Calculated properties

When the point defect V(Sb)^{0} in zinc-blende AlSb (calculated in a cell of 32 atoms) is calculated with r2SCAN, the largest local spin magnetic moment μ_spin is 0.051 Bohr magnetons.
We ran LAK on Bi2FeAlO6 (R3) and found that its largest local spin magnetic moment μ_spin is 4.131 Bohr magnetons.
Experimentally, NaMnO2 (C2/m) has an ordered moment of 2.92 μB (for Mn). When NaMnO2 (P2/c) is calculated with PBE, the largest local spin magnetic moment μ_spin is 3.055 Bohr magnetons.
We ran r2SCAN on SrNiO2 (Cmcm) and found that its largest local spin magnetic moment μ_spin is 0.000 Bohr magnetons.
We ran HSE06 on MgGeFe4O8 (F-43m) and found that its largest local spin magnetic moment μ_spin is 3.796 Bohr magnetons.
We ran PBE on the point defect V(Si)^{0} (site 1 of 2) in GeSi2N4 (P2_1/m) (calculated in a cell of 28 atoms) (remark: doubtful) and found that its largest local spin magnetic moment μ_spin is 0.654 Bohr magnetons.
When a freestanding sheet of CdNiTiTe4 is calculated with PBE (remark: doubtful), the largest local spin magnetic moment μ_spin is 0.075 Bohr magnetons.
We ran PBE on SbNiO3 (R3) and found that its largest local spin magnetic moment μ_spin is 1.442 Bohr magnetons.
When Hg substituting for In in InGaN2 (P3m1) (1 in 9) is calculated with r2SCAN, the largest local spin magnetic moment μ_spin is 0.166 Bohr magnetons.
We ran PBE on the point defect Zn(Al) in SbNi2AlO6 (R3) (site fraction 1/4) and found that its largest local spin magnetic moment μ_spin is 1.488 Bohr magnetons.
When Li2VO3 (Cc) is calculated with r2SCANh, the largest local spin magnetic moment μ_spin is 0.834 Bohr magnetons.
When Ni2GeO4 (Fd-3m) is measured, the ordered moment is 2.2 μB (cubic, for Ni, 4.2 K). We ran r2SCAN on Ni2GeO4 (Fd-3m) (remark: doubtful) and found that its largest local spin magnetic moment μ_spin is 1.653 Bohr magnetons.
We ran PBEsol on FeGe2TaO6 (Fm-3m) and found that its largest local spin magnetic moment μ_spin is 0.896 Bohr magnetons.
We ran r2SCAN on a neutral In vacancy (site 3 of 4) in In2AlN3 (P3m1) (36-atom cell) (remark: doubtful) and found that its largest local spin magnetic moment μ_spin is 0.632 Bohr magnetons.
When a (0001) slab of Pr (P6_3/mmc) (slab thickness = 8.3 Å) is calculated with PBEsol, the largest local spin magnetic moment μ_spin is 2.038 Bohr magnetons.
Measurements on MgFe2O4 (spinel, Fd-3m) find an ordered moment of 3.89 μB (for Fe, Fe3+ on tetrahedral A site, 14 mol% Mg on A sites, neutron diffraction). When MgFe2O4 (I4_1/amd) is calculated with PBEsol, the largest local spin magnetic moment μ_spin is 3.718 Bohr magnetons.
When FeNiTi2O6 (R3) is calculated with PBE, the largest local spin magnetic moment μ_spin is 3.502 Bohr magnetons.
When MoTiS3Te (P3m1) is calculated with LDA, the largest local spin magnetic moment μ_spin is 0.000 Bohr magnetons.
In the lab, NaCrSe2 (R-3m) shows an ordered moment of 2.3 μB (for Cr, neutron diffraction). We ran mBJ on NaCrSe2 (R-3m) and found that its largest local spin magnetic moment μ_spin is 2.854 Bohr magnetons.
When Li4MnFe3As4O16 (Pm) is calculated with WC (remark: not the ground state), the largest local spin magnetic moment μ_spin is 4.380 Bohr magnetons.
We ran HSE06 on W2CrN3 (P1) and found that its largest local spin magnetic moment μ_spin is 2.666 Bohr magnetons.
We ran PBE on a freestanding sheet of NiPS3 (remark: not the ground state) and found that its largest local spin magnetic moment μ_spin is 1.263 Bohr magnetons, its electronic DOS in a window of about ±0.4 eV centered on the Fermi energy is 0.296 states/eV per atom and its spin polarisation near the Fermi level is -0.28 %.
We ran r2SCAN+rVV10 on VCrP2Se8 (C2) and found that its largest local spin magnetic moment μ_spin is 2.913 Bohr magnetons.
When MnZnBr4 (P2/m) is calculated with LDA, the largest local spin magnetic moment μ_spin is 4.255 Bohr magnetons.